Calculated properties

PET-OMat-S (machine-learned potential) run on InP3 [R-3m], neutral In vacancy, 32-atom cell, In-rich finished: ΔEf = 2.23 eV
DFT (PBE) run on MgZnO2 [C2/m], Ga substituting for Zn (site 1 of 2), 1 in 9 finished: substitution energy = 0.94 eV
r²SCAN+rVV10 run on WIr3O8 [Cmmm], P substituting for O (site 1 of 3), 1 in 16 finished: N(E) within ~0.4 eV of EF = 0.380 states/eV per atom
PET-OMat-S+D3(BJ) (machine-learned potential) run on HgZnTe2 [R3m], (11-20) surface, 6.7 Å film finished: E_surf = 0.34 J m⁻²
SevenNet-l3i5 (machine-learned potential) run on rhombohedral Gd1 K1 O1 Se1 [R3m, #160] finished: G_VRH = 22.64 GPa, VRH-averaged elastic modulus E = 58.00 GPa, second-order elastic constant C11 = 92.06 GPa, second-order elastic constant C12 = 41.13 GPa, second-order elastic constant C13 = 17.83 GPa, second-order elastic constant C33 = 69.71 GPa
HSE06@PBE run on rhombohedral In1 Se1 [R3m, #160], 2D slab, 1 layer finished: E_vac − E_CBM = 4.08 eV [experimental value: In1 Se1 (layered, R3m): electron affinity 4.45 eV (few layers)]
DFT (PBEsol) run on rhombohedral ordered Sn₀.₁Ge₀.₁Si₀.₈ [R3m, #160], Al_Sn, 1 in 4 (remark: doubtful: it includes the strain energy of another functional's geometry) finished: substitution energy = -0.15 eV
HSE06 hybrid DFT run on orthorhombic Al3 As1 P1 Sb1 (010) [Imm2, #44], 4.1 Å film finished: calculated lowest direct band-gap energy E_dir = 2.143 eV
GFN1-xTB (tight binding) run on monoclinic Al3 As2 Ga1 P1 Sb1 [Cm, #8] finished: V/N = 22.9 Å^3/atom
r2SCAN meta-GGA run on D019 MoCo3 [P63/mmc], (0001) surface, 8.2 Å film (remark: doubtful: it includes the strain energy of another functional's geometry) finished: E_surf = 2.69 J m⁻²
r2SCAN meta-GGA run on NaH [Fm-3m], (001) surface, 21.6 Å film finished: E_vac − E_CBM = 0.60 eV
DFT (PBEsol) run on hexagonal close-packed Ti (0001), 11.6 Å film finished: N(E) within ~0.2 eV of EF = 1.441 states/eV per atom
DFT (PBEsol) run on monoclinic As1 Ga3 Sb2 [Pm, #6] finished: a = 7.329 Å, cell length b = 4.226 Å, unit-cell edge length c = 10.33 Å
DFT (PBEsol) run on I1 In1, (010)-oriented film, about 12 Å thick finished: E_vac − E_CBM = 3.26 eV
revTPSS run on karrooite (MgTi₂O₅) [Cmcm, #63], (001) face, 5.0 Å film finished: IP = 5.92 eV
DFT (PBE) run on Ga6 S5 Se1, 2D slab (remark: doubtful) finished: E_vac − E_CBM = 3.99 eV